First-principles data

osmium sesquisilicide (space group Pbcn); vdW-DF-cx; mean atomic volume: 14.0 Å³ per atom [experimental value: volume 13.74 Å³/atom (diffraction)]
α-Sr3(PO4)2 (space group R-3m), on the r2SCAN structure; AFQMC (remark: in a supercell of 13 atoms, carried to the infinite crystal by the RPA); mean atomic volume: 12.7 Å³ per atom [experimental value: volume 12.76 Å³/atom (300 K, diffraction)]
columbite nickel(II) niobate; LAK; mean atomic volume: 11.5 Å³ per atom [experimental value: volume 11.16 Å³/atom (diffraction)]
cubic diamond (carbon); LAK; mean atomic volume: 5.7 Å³ per atom [experimental value: volume 5.67 Å³/atom (323 K, diffraction)]
Sn4As3 (space group R-3m); B3LYP; mean atomic volume: 28.0 Å³ per atom [experimental value: volume 24.76 Å³/atom (diffraction)]
CeRu4Sb12 (space group Im-3); r2SCANh; mean atomic volume: 23.6 Å³ per atom
GdAlO3 perovskite (space group Pnma); revPBE+D3; mean atomic volume: 10.4 Å³ per atom [experimental value: volume 10.38 Å³/atom (295 K, diffraction)]
caesium triborate (space group P212121); r2SCAN+D4; mean atomic volume: 13.4 Å³ per atom [experimental value: volume 13.49 Å³/atom (diffraction)]
barium chromate(V) (space group R-3m); HSE06; mean atomic volume: 15.7 Å³ per atom [experimental value: volume 15.74 Å³/atom (diffraction)]
Ca2AlTaO6 (space group P21/c); HSE06; mean atomic volume: 11.1 Å³ per atom
Heusler Ni2ZrAl; MACE-MPA-0 (a learned potential that was trained on PBE), at its own relaxed structure and not DFT's; mean atomic volume: 14.4 Å³ per atom
AlB2-type TiB2 (space group P6/mmm); r2SCAN0; mean atomic volume: 8.4 Å³ per atom [experimental value: volume 8.55 Å³/atom (diffraction)]
KZn4(BO3)3 (space group P2/c); LAK; mean atomic volume: 12.9 Å³ per atom [experimental value: volume 12.70 Å³/atom (diffraction)]
layered caesium antimony iodide; revPBE+D3; mean atomic volume: 45.8 Å³ per atom [experimental value: volume 45.73 Å³/atom (diffraction)]
KI (space group Fm-3m); r2SCAN+D4; mean atomic volume: 43.9 Å³ per atom [experimental value: volume 44.09 Å³/atom (diffraction)]
tetragonal BiOBr (space group P4/nmm); revPBE+D3; mean atomic volume: 20.6 Å³ per atom [experimental value: volume 20.64 Å³/atom (diffraction)]